Computed values

Formula	Symmetry	Theory	Remark	Result	experiment
CaB2H6	R-3	r2SCAN	-	formation enthalpy -0.38 eV per atom	-
Na2PtCl4	P4/m	r2SCAN	-	electronic contribution to the dielectric constant 2.91; lowest optical phonon frequency 33 1/cm; maximum zone-center phonon frequency with LO-TO splitting 330 1/cm; frequency ω for in-phase motion of sodium and its periodic copies 125 1/cm	-
tetragonal GaPBr4Cl4	I-4	r2SCAN+D4	-	volume per atom 32.2 A^3/atom	-
monoclinic SnGeTe2	P21/m	r2SCAN+rVV10	without LO-TO splitting	highest phonon wavenumber at q = 0 (without LO–TO splitting) 175 1/cm	-
cubic TlWO3	Pm-3m	r2SCAN	-	crystallographic density Dx 11.45 g/cm^3; formation energy ΔEcp relative to the most competing phases 150 meV per atom; cohesive energy (E_coh) 5.47 eV per atom; electronic DOS g(EF) 0.22 per eV per atom	-
orthorhombic TiP2S6	Fdd2	r2SCAN+rVV10	-	volume per atom 24.8 A^3/atom	volume = 24.13 Å³/atom (diffraction)
monoclinic SiCH2Br2	Cc	r2SCAN+rVV10	-	volume per atom 19.2 A^3/atom	-
rhombohedral Ca2IrI	R-3m	r2SCAN+rVV10	-	formation enthalpy -0.74 eV per atom	-
MgRh3Al2	P-3m1	r2SCAN	-	formation enthalpy -1.01 eV per atom	-
cubic ZrWTc2	Fm-3m	r2SCAN	-	formation enthalpy -0.31 eV per atom	-
Ta3SeBr7	P3m1	the Bethe-Salpeter equation (on r2SCAN's bands)	-	total oscillator strength density of the lowest-lying bright exciton 0.15 per nm³; energy of the lowest singlet exciton relative to the lowest triplet 408.1 meV; BSE binding energy of the lowest singlet exciton 0.573 eV; energy separation from S1 to the first bright excitonic state 0.000 meV	-
hexagonal KSr3Cu4	P-6m2	r2SCAN	-	crystallographic density Dx 3.59 g/cm^3; formation energy ΔEcp relative to the most competing phases 30 meV per atom; cohesive energy (E_coh) 2.76 eV per atom; electronic DOS g(EF) 0.53 per eV per atom	-